DFT results

Measurements on Ni3Fe (Pm-3m) find a volume of 11.14 Å³/atom (diffraction). r2SCAN predicts that L12 Ni3Fe (Pm-3m) has a volume of 11 A^3/atom.
PBE gives tetragonal Al2PAs (P-4m2, no. 115) (+5.4% shear strain between [100] and [001]) an average nearest-neighbour interatomic distance of 2.399 angstrom, a shortest center-to-vertex distance in the P coordination polyhedron of 2.379 angstrom and a longest P–X distance (X = first-shell neighbor) of 2.431 angstrom.
MACE-MPA-0 (machine-learned potential) gives tetragonal Mo3Fe3Ga2C2 (P-4m2, no. 115) (remark: without LO-TO splitting) a top zone-centre optical mode of 646 1/cm.
PBEsol predicts that monoclinic LaPb2TaO6 (C2/m, no. 12) (+2.4% biaxial strain in the (001) plane, other dimensions held) has a conduction-band effective mass of 0.36 m₀.
LDA gives a two-dimensional crystal of MoSeTe (remark: doubtful: the gap is so narrow that the bands may be crossed or inverted) a computed minimum direct energy gap of 0.294 eV.
Experiment gives NaPb (I41/acd) a volume of 31.04 Å³/atom (diffraction). optB88-vdW gives tetragonal NaPb (P4/mmm, no. 123) a volume of 29 A^3/atom.
Measurements on SiO2 (amorphous) find an electron mass of 0.5 m_e (film, tunnelling effective mass, thermally grown thin oxide, Fowler-Nordheim tunnelling). PBEsol predicts that SiO2 (Pna21) (+1.5% shear strain between [100] and [010]) has a conduction-band effective mass of 0.53 m₀.
PBE+D3(BJ) gives hexagonal SbTaS2Se2 (P-6m2, no. 187) (-1% uniaxial strain along [11-20]) a N(E) within ~0.2 eV of EF of 0.590 states/eV per atom, an elastic strain energy of 0.863 meV/atom and a uniaxial stress (+ tensile, − compressive) of -1.243 GPa.